Task: estimate the DFT (LDA) result for cadmium chromium sulfide thiospinel.
Answer: net moment 0.9 μB/atom
Experimentally, it has a net moment of 0.857 μB/atom (at 2 K, by SQUID magnetometry, on a single crystal).

Q: What does DFT-PBEsol give for a (101) surface slab of NiFe (~10 Å thick ({111} of the parent cubic lattice), outermost Fe replaced by Ru)?
A: The net moment is 1.1 μB/atom.

Q: What does DFT-PBE give for CoSnO$_3$ (cobalt metastannate) (R32)?
A: The net moment is 0.6 μB/atom.

Q: What does vdW-DF2 give for a sheet of VSn2PtS8 (P2) (1 layer)?
A: The net moment is 0.1 μB/atom.

Task: estimate the rev-vdW-DF2 result for a two-dimensional crystal of CuCrTe$_2$ (P-4m2) (N = 2 layers).
Answer: net moment 0.8 μB/atom

Task: estimate the DFT (LDA) result for CoPdGe(1 0 0) surface (P4/nmm) (8.9 Å slab).
Answer: net moment 0.2 μB/atom

Task: estimate the DFT-PBE result for Gd3Sc4InO12 (P3m1).
Answer: net moment 1.1 μB/atom

Task: estimate the DFT-PBEsol result for NbV2MoO6 (R3) (remark: doubtful).
Answer: net moment 0.3 μB/atom

Task: estimate the rev-vdW-DF2 result for MoSn$_2$S$_6$ (C2/m).
Answer: net moment 0.1 μB/atom

Task: estimate the DFT-PBEsol result for CrCo$_2$Al(1 1 0) surface (Fm-3m) (4.0 Å slab).
Answer: net moment 0.0 μB/atom

Task: estimate the DFT-PBEsol result for Heusler Co$_2$MnGa(1 1 0) surface (Fm-3m) (4.0 Å slab).
Answer: net moment 1.3 μB/atom

Q: What does DFT-PBEsol give for β-cobalt?
A: The net moment is 1.6 μB/atom.
Experiment gives it a saturation moment per atom of 1.7 μB (fcc, approximate value).

Q: What does DFT-PBE give for a (100) surface slab of CoFe (≈8 Å thick, Fe → Ru substitution at the outermost Fe sites)?
A: The net moment is 2.1 μB/atom.

Task: estimate the LDA+U result for HfVO4 (Pmc21).
Answer: net moment 0.2 μB/atom

Task: estimate the DFT-PBE result for VCo$_2$Si (Fm-3m).
Answer: net moment 0.7 μB/atom

Q: What does r²SCAN+rVV10 give for brucite-type H$_2$FeO$_2$?
A: The net moment is 0.8 μB/atom.